DFT results

Task: estimate the DFT-PBE result for Hf4NbC5 [R-3m, No. 166] (on the lattice of Ta4NbC5).
Answer: mean distance to the nearest neighbour 2.229 Å and mean distance from the Hf site to its 6 nearest neighbours 2.247 Å

Q: What does DFT-PBE give for NaCuH2S2 [Pccm, No. 49] (-1% biaxial strain in the (010) plane) (remark: doubtful)?
A: The hole mass (harmonic mean over directions) is 1.436 m_e.

Q: What does DFT-PBE give for HfNbO4 [I4_1/amd, No. 141] (remark: doubtful: the average over energy may be far from the value at the Fermi level itself, and can even change the other way)?
A: The density of states within about 0.4 eV of the Fermi level is 0.623 states/eV per atom.

Task: estimate the DFT-PBEsol result for TaW2 [Fmmm, No. 69] (+2.4% biaxial strain in the (001) plane).
Answer: calculated band gap 0.00 eV

Measurements on unstrained GaN (wurtzite, P63mc) find a hole mass of 0.8 m_e.
Task: estimate the DFT-PBEsol result for zincblende GaN (+3% biaxial strain in the (110) plane, other dimensions held).
Answer: hole mass (harmonic mean over directions) 0.301 m_e, energy relative to the unstrained cell 27.28 meV/atom and mean in-plane stress, positive in tension 12.17 GPa

Measurements on Cs2LiVO4 (Cmc21) find a = 6.105, b = 12.226, c = 8.155 Å (on the paper's own axes).
Q: What does DFT-PBEsol give for Cs2LiVO4 [Cmc2_1, No. 36] (-1% biaxial strain in the (001) plane)?
A: The lattice constant a is 5.939 Å, the lattice constant b is 12.00 Å, the lattice constant c is 8.181 Å, the density is 4.416 g/cm³, the mean distance to the nearest neighbour is 2.071 Å and the shortest distance from Li to its first shell of neighbours is 1.895 Å.

Q: What does DFT-PBEsol give for CaCdSn2 [P4/mmm, No. 123]?
A: The density of states within about 0.2 eV of the Fermi level is 0.454 states/eV per atom.

Q: What does TPSS give for SnC3 [P-4m2, No. 115]?
A: The volume is 10.5 Å³/atom.